Simulation summary

PBE run on Ca2CuFe2P4 (space group Ibam) finished: largest local magnetic moment (spin contribution) = 0.000 μ_B
PBEsol run on HfZr2SnO8 (space group Amm2), sheared by +6.75% between the [001] and [100] axes finished: mean nearest-neighbour distance = 2.043 Å, shortest Sn–neighbor distance in the first coordination shell = 2.053 Å, longest center-to-vertex distance in the Sn coordination polyhedron = 2.073 Å
r2SCAN run on monoclinic silver orthovanadate, -2.25% (001) biaxial strain finished: calculated E_gap = 1.1 eV
PBE run on RuFeAl2 (space group P4/mmm), at p = 6 GPa finished: V/N = 12 Å3/atom
PET-OMat-S (machine-learned potential) run on Mn2AlB2 MAB phase (space group Cmmm), +1% uniaxial strain along [100] finished: ΔE vs. the undeformed cell = 1.006 meV/atom, longitudinal stress in uniaxial tension (+) or compression (−) = 3.487 GPa
MACE-MPA-0+D3(BJ) (machine-learned potential) run on La2GeI2 (space group R-3m) finished: V/N = 36 Å3/atom; vs experiment: volume 37.51 Å³/atom (diffraction)
PBE run on Sc2CuGa8 (space group P4/mmm) finished: E_f = -0.4 eV atom⁻¹
PBEsol run on cristobalite-type boron arsenate finished: V/N = 12 Å3/atom; vs experiment: volume 11.26 Å³/atom (diffraction)
PBE0@PBE run on trigonal GST-225, under uniaxial strain of -1% in the [1-100] direction finished: calculated E_gap = 1.0 eV; vs experiment: unstrained Ge2Sb2Te5 (hexagonal, P-3m1): optical gap 0.5 eV
r2SCAN run on PtNi3Ge2Si2 (space group Pm), -0.75% (001) biaxial strain finished: density of electronic states g(E) within roughly 0.2 eV on either side of the Fermi level = 0.296 states/eV per atom
PBE+D3(BJ) run on ordered AlSe0.5S0.5 (space group P-6m2), fixed Ga2SeS cell finished: wavenumber of the lowest-lying optical phonon at the Brillouin zone centre (negative if imaginary) = 31.27 cm⁻¹, orientationally averaged electronic relative permittivity ε_r,∞ = 6.524
revPBE run on NbWO5 (space group I4mm) (remark: doubtful: it includes the strain energy of another functional's geometry) finished: E_f = -2.2 eV atom⁻¹